When MnN (I4/mmm) is measured, the bulk modulus is 173 GPa (powder, X-ray diffraction in a diamond anvil cell).
Task: estimate the r2SCAN result for rock salt MnN.
Answer: bulk modulus 204 GPa